DFT results

At the TM level, BaSrAuSb in F-43m shows a volume of 32 A^3/atom.
At the MACE-MPA-0 (machine-learned potential) level, Ca₂CdO₃ in P-3m1 shows a volume of 14 A^3/atom.
At the PET-OMat-S (machine-learned potential) level, Ca₃W₂P₆ in I4/mmm shows a volume of 23 A^3/atom.
At the MS2 level, RbYSeTe in R3m shows a volume of 34 A^3/atom.
At the SevenNet-0+D3(BJ) (machine-learned potential) level, YTeH in P-6m2 shows a volume of 19 A^3/atom.
At the GFN1-xTB (tight binding) level, PbGe₉ in R3m shows a volume of 26 A^3/atom.
According to optB88-vdW, LaNbS₄ in I4₁/a has a volume of 25 A^3/atom.
At the PBEsol level, PbMg4Te3Se2 in C2/m shows a volume of 25 A^3/atom.
According to HSE06, Ti₂Pd₃ in C2/m (remark: doubtful: it relaxed to a cell whose proportions differ from the given one's by over 8%) has a volume of 15 A^3/atom. Measurements on Ti2Pd3 (Cmcm) find a volume of 15.33 Å³/atom (diffraction).
According to HSE06, Ca₂AgIn in P4/mmm has a volume of 28 A^3/atom.
According to r2SCAN, Ag₂SnS₂Se in Cmc2₁ has a volume of 26 A^3/atom.
At the r²SCAN+SOC level, Pt₂AgAu in P2/m (biaxially strained by +2% in the (001) plane) shows a volume of 16 A^3/atom.
According to HSE06, LaHg₃Al in I4mm (biaxially strained by +0.5% in the (001) plane) has a volume of 24 A^3/atom.
At the OFR2 level, NbPt in Amm2 shows a volume of 16 A^3/atom.
At the optB88-vdW level, ordered Mg₀.₂Zn₀.₈S₀.₂Se₀.₈ in I-4m2 shows a volume of 23 A^3/atom.
According to HSE06, molybdenum dinitride (MoN₂) in P-6m2 has a volume of 9 A^3/atom.
At the SevenNet-l3i5 (machine-learned potential) level, anti-CdI2-type dititanium monoxide (-1% uniaxial strain parallel to [1-100]) shows a volume of 12 A^3/atom.
At the LDA level, Mg₂Cd₃ZnTe₆ in C222 shows a volume of 32 A^3/atom.
According to HSE06, AuCuCoSn in P3m1 (at 5 GPa) has a volume of 16 A^3/atom.
At the r2SCAN level, Pt₂AgAu₅ in I4/mmm (-2% uniaxial strain parallel to [110]) shows a volume of 17 A^3/atom.
At the r2SCAN level, LaHfGe in Fmmm shows a volume of 25 A^3/atom.
At the PBEsol+D4 level, nitrogen monosulfide (NS) in P2₁/c (at 3 GPa) shows a volume of 14 A^3/atom.
According to HSE06, Ti₂ZnAl in P4/mmm has a volume of 16 A^3/atom.
At the AM05 level, ordered Ga₀.₈Al₀.₂N in I-4m2 shows a volume of 11 A^3/atom.
According to PET-MAD-S 1.6 (machine-learned potential), LuIr₂B₂N in I4/mmm has a volume of 12 A^3/atom.
According to r²SCAN+rVV10, Fr₂Rb₂Cu₃AgTe₄ in Cm has a volume of 33 A^3/atom.
At the MACE-MPA-0+D3(BJ) (machine-learned potential) level, SrPbTeO₆ in P312 shows a volume of 16 A^3/atom.
According to EAM (force field), Ta₂FeMo₂Ni in C2/m has a volume of 15 A^3/atom.
At the PET-MAD-S 1.6 (machine-learned potential) level, A15 V3Sn in Pm-3n (-1% uniaxial strain along [110]) shows a volume of 15 A^3/atom. As measured, unstrained V3Sn (Pm-3n) has a volume of 15.23 Å³/atom (diffraction).
According to SevenNet-0 (machine-learned potential), Fe₂Ga₂Ge in P-3m1 (remark: not the ground state) has a volume of 14 A^3/atom.
At the PET-OMat-S (machine-learned potential) level, ZrVGa in I4/mmm shows a volume of 17 A^3/atom.
At the HSE06+D3 level, HfSn₂S₆ in R-3 shows a volume of 23 A^3/atom.